Computed values

Hf3Se2 (I4/mmm)
functional: vdW-DF2
C33: 37.74 GPa
C44: 13.05 GPa
polycrystalline Poisson's ratio ν (Hill average): 0.240

CsLiCu2Br4 (I222, no. 23)
functional: HSE06
cell volume per atom: 34 Å^3/atom

In2BP3 (I-4m2, no. 119)
functional: PET-OMAD-S (machine-learned potential)
bulk modulus B0: 85 GPa

CsRbSe (F-43m)
functional: BEEF-vdW
conduction-band effective mass: 0.33 mₑ

SrLaAu4 (Cmmm)
functional: HSE06
remark: doubtful: the cells may differ in a second way, such as a distortion that only some of them made, so their differences needn't come from the stated change
DOS within ~0.4 eV of EF: 0.476 states/eV per atom

3R-WS2
functional: rVV10
remark: without LO-TO splitting
highest optical phonon frequency at Γ: 412 1/cm
measured: WS2 (P63/mmc): highest zone-centre phonon 438 cm⁻¹ (at 300 K, by infrared reflectance, on a pressed pellet)

MgAg2SiS4 (I-4)
functional: PET-OMat-S (machine-learned potential)
bulk modulus B0: 57 GPa

Ga2AlP2As (I-4m2, no. 119), -2.25% (001) biaxial strain, out-of-plane dimension fixed
functional: DD-RSH-CAM
calculated minimum vertical band gap: 2.447 eV

AgInSe2O8 (C2/m, no. 12)
functional: HSE06
mass density: 4.513 g/cm^3
mean nearest-neighbour (NN) spacing: 1.732 Å
lattice parameter a: 8.635 Å
unit cell dimension b: 5.609 Å
lattice parameter c: 7.735 Å
β (conventional cell): 87.37 °

CaMgSe2 (P4/mmm, no. 123)
functional: AM05
cell volume per atom: 23 Å^3/atom

SrCaSn2O6 (Imm2)
functional: TASK
remark: doubtful
hole effective mass (harmonic mean over directions): 2.070 mₑ

orthorhombic CuGeO3 (Pmma)
functional: HSE06+D3(BJ)
remark: not the ground state
minimum optical phonon frequency ω_min at the Γ point (imaginary modes negative): 55.07 1/cm